First-principles data

MgZn₂O₃ in P3̄m1, #164 by GW (G0W0 from PBE) -> theoretical E_gap 3.41 eV [experiment: MgZn2O3 (alloy, P63mc): band gap 3.99 eV (film, optical transmission)]
ordered Ga₀.₅Al₀.₅As in P1, #1, chemically ordered, P1 by DFT-PBEsol (remark: doubtful: it relaxed to a cell whose proportions differ from the given one's by over 8%) -> atomic volume 22.8 Å^3/atom
ordered Sn₀.₂₅Si₀.₇₅ in P3̄m1, #164, (101̄0)-plane biaxial strain: -0.5% by GFN1-xTB (tight binding) -> atomic volume 24.0 Å^3/atom
Zn2SSe in P-4m2, +3% biaxial strain in the (100) plane by GW (G0W0 from PBE) -> theoretical lowest direct band-gap energy E_dir 2.120 eV